Computed values

DFT-r2SCAN run on AuSrSi₃ [P4/nmm] finished: V/N = 19 Å³/atom
DFT-r2SCAN run on Re₅Mo₆Cs₉O₄₀ [P2], no spin finished: density = 4.06 g/cm^3, cohesive energy (E_coh) = 5.30 eV atom⁻¹
G0W0 from r2SCAN run on AlInF₄ [P4/mmm], start: r²SCAN finished: minimum direct band gap Eg (G0W0 on r2SCAN) = 5.74 eV, Eg,dir − Eg (G0W0 on r2SCAN) = 0.05 eV
DFT-HSE06 run on cubic NbAgO₃ finished: formation enthalpy = -1.9 eV atom⁻¹
DFT-r2SCAN run on LiPdCdIn [F-43m] finished: electrical resistivity of a square nanowire 8 nm wide at 300 K (r2SCAN) = 16.8 uOhm cm
DFT-r2SCAN run on Be2PdS3 [P-4m2] finished: formation enthalpy = -1.0 eV atom⁻¹
linear response in PBEsol run on ZrLu₂Sb₂ [P4/nmm] finished: electron-phonon coupling constant λ = 0.28
r2SCAN+rVV10 run on YLi₂S₂ [P6₃/mmc] (remark: the magnetic order is undecided) finished: max. atomic moment = 0.29 μB, μ0M = 0.12 T, absolute spin polarisation at the Fermi level = 58 %, min(E_non-FM) − EFM = 1 meV per magnetic atom
PBEsol, for the best-conducting or the mean polarisation run on Pt₂ZrSc [P3̄m1], wavelength: 633, thickness: 10 (remark: above a zero of ε1 at 2.63 eV that is too damped to count) finished: energy of the lowest-lying plasmon mode for the most conducting or the mean polarization = 12.52 eV
GW (G0W0 from r2SCAN) run on NaCd(NO2)3 [R3] finished: theoretical bandgap energy = 5.7 eV
DFT-r2SCAN run on SnGeTe₂ [P4/mmm] finished: B0 = 48 GPa
DFT-HSE06 run on InO₂H [Cmc2₁] finished: theoretical bandgap energy = 3.5 eV [expt.: InO2H (Pmn21): optical gap = 3.7 eV (at an unstated temperature, by diffuse reflectance, on a powder)]
r2SCAN+rVV10 run on PdBaO₂ [Cmcm] (remark: without LO-TO splitting) finished: highest optical phonon frequency at Γ = 541 cm^-1
DFT-PBEsol run on YRh2Zn3 [Cmm2] finished: density = 8.42 g/cm^3, D(EF) = 0.44 per eV per atom
r2SCAN+D4 with spin-orbit coupling run on beta-SbBr₃, element: Sb finished: principal component of the electric field gradient at the antimony nucleus = -21.36 10²¹ V/m², Sb quadrupolar asymmetry parameter ηQ = 0.18, CQ(¹²¹Sb) = 280.5 MHz, highest ¹²¹Sb NQR frequency = 83.6 MHz
r2SCAN+rVV10 run on Ge₂P₂Se₆ [R3̄] finished: V/N = 25 Å³/atom
r2SCAN+rVV10 run on NaKSe₂S [P2₁] finished: V/N = 26 Å³/atom
r2SCAN+rVV10 with independent particles and HSE06's gap, where absorption reaches 1 per μm run on CsTaS3 [P63mc] (remark: 0.60 eV above the gap) finished: photon energy at α = 1 × 10⁴ cm⁻¹ = 1.66 eV
DFT-r2SCAN run on Rb2Pd3S4 [Fmmm] finished: net spin moment = 0.0 μB/atom
r2SCAN+rVV10 run on Ti₂Rb₂O₅ [C2/m] finished: formation enthalpy = -2.9 eV atom⁻¹
DFT-HSE06 run on Zn₂NF [Pmc2₁] finished: theoretical lowest direct bandgap = 2.65 eV
r2SCAN+rVV10 run on PdKH₄ [Cmcm] finished: formation enthalpy = -0.1 eV atom⁻¹
a learned potential, quasi-harmonic to first order, on a structure that the potential relaxed and DFT didn't run on Cu₄MgP₂ [P4₂/mnm] finished: average linear thermal expansion coefficient at 300 K (machine-learning potential) = 19.2 ppm/K, Grüneisen parameter γ at 300 K (MLIP) = 2.13, thermal pressure coefficient αK_T at 300 K (MLIP) = 5.96 MPa/K, linear thermal expansion coefficient along the a axis at 300 K from a machine-learning potential = 10.1 ppm/K, MLIP-predicted axial thermal expansion coefficient αb at 300 K = 10.1 ppm/K, MLIP-predicted c-axis CTE at 300 K = 37.3 ppm/K
r2SCAN+rVV10 run on ScCsI₄ [I4̄] finished: formation enthalpy = -1.5 eV atom⁻¹
DFT-HSE06 run on Rb₂TeBr₂Cl₄ [I4/m] finished: theoretical lowest direct bandgap = 3.25 eV
HSE06+D3 run on Sb₂Se₃ [P3̄m1] finished: formation enthalpy = -0.3 eV atom⁻¹ [expt.: Sb2Se3 (Pnma): formation enthalpy = -128.7 kJ/mol, or -0.26678 eV/atom (298.15 K)]
DFT-r2SCAN run on Cu₂P₂SeS [P2₁] finished: ion-clamped dielectric constant = 13.73, lowest zone-centre optical mode frequency = 63 cm^-1, top of the phonon spectrum at Γ with the LO–TO correction applied = 467 cm^-1, inverse effective dielectric constant (1/ε∞ − 1/ε_0) = 0.0072
linear response in PBEsol run on HfMoRe [Imma] finished: electron-phonon coupling constant λ = 0.68
DFT-r2SCAN run on RuTaSi [Pnma] finished: bandwidth of hyperbolic dispersion = 0.00 eV, chroma C* = 2, CIE 1976 lightness (L*) = 78, a* (redness/greenness) = -1, b* = 2, lowest plasma energy Ep over electric-field directions = 2.58 eV
DFT-r2SCAN run on Os2Be [I4/mmm] finished: formation enthalpy = -0.1 eV atom⁻¹
DFT-HSE06 run on NaClO₃ [R3m] finished: theoretical lowest direct bandgap = 6.54 eV
r2SCAN+D4 run on LaHI₂ [P6₃/mmc] (remark: without LO-TO splitting) finished: highest optical phonon frequency at Γ = 858 cm^-1